Computed values

[HSE06 hybrid DFT] La2O2Cl5 (space group Cmmm): N(E) within ~0.2 eV of EF = 0.203 states/eV per atom
[HSE06 hybrid DFT] ZnAg2La4Mg (space group R-3m): N(E) within ~0.2 eV of EF = 0.926 states/eV per atom, Voigt–Reuss–Hill shear modulus = 16.29 GPa, Hill-averaged Young's modulus = 43.54 GPa, C11 = 72.74 GPa, C12 = 36.27 GPa, C13 = 25.76 GPa
[revTPSS] Rh5Ta3 (space group Cmmm), +2.4% equibiaxial strain in (010): N(E) within ~0.2 eV of EF = 0.851 states/eV per atom
[HSE06 hybrid DFT] Al5Cu3NiRh (space group P4mm), -2% equibiaxial strain in (100): N(E) within ~0.2 eV of EF = 0.185 states/eV per atom, ΔE vs. the undeformed cell = 3.097 meV per atom, average of the two in-plane principal stresses (tension taken as positive) = -2.312 GPa
[DFT (PBEsol)] D022 niobium trialuminide: N(E) within ~0.2 eV of EF = 0.163 states/eV per atom, average vF = 2.929 10⁵ m/s
[HSE06 hybrid DFT] Sn3Te2Se (space group R32): N(E) within ~0.2 eV of EF = 0.286 states/eV per atom
[optPBE-vdW] CrHgF6 (space group R-3): N(E) within ~0.2 eV of EF = 0.808 states/eV per atom, spin polarisation near the Fermi level = 100 %, max. atomic spin moment ms = 1.914 μ_B
[DFT-LDA] NbInS3 (space group P2_1/m), fixed AuNbS3 cell: N(E) within ~0.2 eV of EF = 0.319 states/eV per atom
[r2SCAN meta-GGA] NiMnCoFe3 (space group P4mm): N(E) within ~0.2 eV of EF = 0.844 states/eV per atom, spin polarisation near the Fermi level = -44.02 %, max. atomic spin moment ms = 3.046 μ_B
[DFT (PBEsol)] NbMoAs3 (space group C2/m), -0.8% equibiaxial strain in (100): N(E) within ~0.2 eV of EF = 0.484 states/eV per atom, ΔE vs. the undeformed cell = 1.866 meV per atom, average of the two in-plane principal stresses (tension taken as positive) = -2.092 GPa
[DFT (PBEsol)] In2La2Ge2O (space group I4/mmm): N(E) within ~0.2 eV of EF = 0.545 states/eV per atom, Voigt–Reuss–Hill shear modulus = 36.35 GPa, Hill-averaged Young's modulus = 92.49 GPa, C11 = 118.9 GPa, C12 = 46.41 GPa, C13 = 30.52 GPa
[DFT-LDA] Au2Hf (space group I4/mmm), external pressure of 3 GPa: N(E) within ~0.2 eV of EF = 0.491 states/eV per atom, average vF = 3.033 10⁵ m/s
[r2SCAN+D3(BJ)] NiSnBi (space group R-3m): N(E) within ~0.2 eV of EF = 0.330 states/eV per atom
[PBEsol+SOC] Pd2UGe2 (space group I4/mmm) (remark: not the ground state): N(E) within ~0.2 eV of EF = 1.604 states/eV per atom, max. atomic spin moment ms = 1.629 μ_B, maximum on-site orbital magnetic moment (absolute value) = 2.649 μ_B; vs observed: ordered moment 1.97 μB (powder, for U, 4.2 K, neutron diffraction)
[r2SCAN meta-GGA] Pt4GeTe5 (space group R-3m): N(E) within ~0.2 eV of EF = 0.419 states/eV per atom, Voigt–Reuss–Hill shear modulus = 43.57 GPa, Hill-averaged Young's modulus = 114.9 GPa, C11 = 162.9 GPa, C12 = 66.78 GPa, C13 = 88.45 GPa
[MS2] Ti4B3C (space group Pm-3m): N(E) within ~0.2 eV of EF = 0.497 states/eV per atom